Ca₆Se₃Te₂S [C2/m] by DFT (LDA) => volume 26.0 Å³ per atom
CuRh₂Pt [I-4m2] by SevenNet-l3i5 (machine-learned potential) => formation energy 0.00 eV per atom
BaZnCu [P-6m2], on the lattice of BaAuCu by r²SCAN+D3(BJ)-ATM (remark: doubtful) => Drude plasma energy (along c) 4.286 eV
YAuOS [R-3m] by SevenNet-l3i5 (machine-learned potential) => formation energy -1.77 eV per atom
Ta₂Si₃C₄Ge [I-4m2], -4.5% biaxial strain in the (110) plane by DFT-r2SCAN => lattice constant a 3.331 Å, lattice constant c 23.84 Å, density 7.154 g/cm³, mean distance to the nearest neighbour 1.982 Å, shortest distance from Ta to its first shell of neighbours 2.061 Å, longest distance from Ta to its first shell of neighbours 2.081 Å
calcium ferrite-type CaAl₂O₄ [Pnma] by rigid-ion Morse (force field) => volume 9.4 Å³ per atom [measured: CaAl2O4 (P21/c): volume = 12.76 Å³/atom (diffraction)]
chalcopyrite CuAlS₂, +2% uniaxial strain along [001] by HISS => calculated band gap 3.74 eV [measured: unstrained CuAlS2 (chalcopyrite, I-42d): band gap = 3.5 eV]
TiRu2Sb [P4/mmm] by DFT-r2SCAN => density of states within about 0.2 eV of the Fermi level 0.622 states/eV per atom, mean Fermi velocity 3.234 10⁵ m/s, Drude plasma energy (mean over directions) 3.691 eV, Drude plasma energy (in the basal plane) 2.860 eV, Drude plasma energy (along c) 4.951 eV, resistivity times mean free path, ρλ (mean over directions) 16.30 10⁻¹⁶ Ω m²
MgMnC₂O₆ [R-3], -1.5% biaxial strain in the (10-10) plane, other dimensions held by r²SCAN+rVV10 => net magnetic moment 0.50 μB per atom
CuAl3 [C2/c] by DFT-PBEsol => resistivity at 300 K 5.4 μΩ cm
Ti₃CoIr₂Al₆ [Cmmm], at 10 GPa by DFT-r2SCAN => lattice constant a 4.010 Å, lattice constant b 12.02 Å, lattice constant c 6.811 Å, density 7.572 g/cm³, mean distance to the nearest neighbour 2.544 Å, shortest distance from Ir to its first shell of neighbours 2.481 Å
Nb₂Pd₃ [Immm], +3% uniaxial strain along [010], other dimensions held by DFT-HSE06 => calculated band gap 0.00 eV
Ag2CaSnS4 [I-42m] by PET-MAD-S 1.6 (machine-learned potential) => elastic constant C44 12.10 GPa, Poisson's ratio (Hill average) 0.424
ScBiS₃ [R3c], -0.8% uniaxial strain along [1-100] by DFT-PBEsol => calculated band gap 1.50 eV
RbCaCl₃ [Pm-3m] by DFT (LDA) => volume 28.5 Å³ per atom
GaAlS2 [Pnma] by DFT-r2SCAN => hole mass (harmonic mean over directions) 0.621 m_e
Sr₂MgP₂ [Cmc2₁] by PET-MAD-S 1.6 (machine-learned potential) => lowest optical phonon at the zone centre (negative if imaginary) 85.99 cm⁻¹, mean lattice thermal conductivity at 300 K 2.936 W/(m K), mean lattice thermal conductivity at 300 K with a single isotope of each element 2.964 W/(m K)
InAl4Sb4As [Cm] by DFT-PBEsol => lowest optical phonon at the zone centre (negative if imaginary) 40.79 cm⁻¹
ScGaSe₂O₆F₂ [Pm], on the lattice of LuScSe2O6F2 by DFT-PBEsol => lowest optical phonon at the zone centre (negative if imaginary) -50.63 cm⁻¹, mean electronic relative permittivity 3.604, long-wavelength refractive index (mean over directions) 1.898
Ca₄Nb₂O₉ [P6₃/m] by DFT-r2SCAN => calculated band gap 4.48 eV
Cs₃La₃S₃Te₂Se [Cm] by DFT-r2SCAN => volume 36.9 Å³ per atom
Mg₂Ga [P-62m], on the lattice of Mg2Si by TM (remark: doubtful) => density of states within about 0.2 eV of the Fermi level 0.484 states/eV per atom
Zr₆Zn₂P [P-62m] by PET-MAD-S 1.6 (machine-learned potential) => elastic constant C44 47.39 GPa, Poisson's ratio (Hill average) 0.362, longitudinal speed of sound in a polycrystal 4.677 km/s, transverse speed of sound in a polycrystal 2.177 km/s, elastic Debye temperature 269.5 K
CrRh₄ [I4/m], +0.5% uniaxial strain along [100] by DFT-r2SCAN => lowest optical phonon at the zone centre (negative if imaginary) 161.9 cm⁻¹